First-principles data

formula  space group  system  experimental value  method  remark  result
clinocervantite (antimony dioxide)  -  +1.5% strain applied along the [100] axis  unstrained SbO2 (C2/c): volume 12.66 Å³/atom (diffraction)  PBEsol  -  average volume per atom 13 A^3/atom
CrCs$_{7}$As$_{4}$  No. 31  -  -  PBE  -  average volume per atom 53 A^3/atom
R8 elemental silicon  No. 148  -  Si (Fd-3m): longitudinal speed of sound 8.97 km/s, transverse speed of sound 5.32 km/s (298 K, quasi-isotropic), Debye temperature 647 K  SCC-DFTB (tight binding)  -  longitudinal wave velocity of the polycrystalline aggregate 8.435 km/s; shear sound speed (polycrystalline) 4.910 km/s; Debye temperature from elastic wave velocities 617.0 K
NbZrHf$_{2}$O$_{8}$  No. 25  -  -  PBE  doubtful  density of states N(E) averaged over approximately E$_{F}$ ± 0.4 eV 0.306 states/eV per atom
cubic barium metatitanate  No. 221  +1.2% (001) biaxial strain  unstrained BaTiO3 (Pm-3m): volume 12.87 Å³/atom (diffraction)  rigid-ion Morse (force field)  -  average volume per atom 13 A^3/atom
Hf$_{3}$SiO$_{8}$  No. 71  -0.8% strain applied along the [010] axis  -  PBEsol  -  average volume per atom 11 A^3/atom
WNb$_{6}$C$_{2}$N$_{5}$  No. 156  -  -  revTPSS  -  density of states N(E) averaged over approximately E$_{F}$ ± 0.4 eV 0.287 states/eV per atom
VTaO$_{5}$  No. 62  -3.6% (001) biaxial strain  VTaO5 (Pnma): a = 11.86, b = 5.516, c = 6.928 Å (diffraction, on the paper's own axes)  r2SCAN  -  length of lattice vector a 11.49 Å; b 5.359 Å; unit-cell parameter c 7.284 Å; mass density 4.620 g/cm³; average nearest-neighbor distance 1.751 Å; shortest V–neighbor distance in the first coordination shell 1.686 Å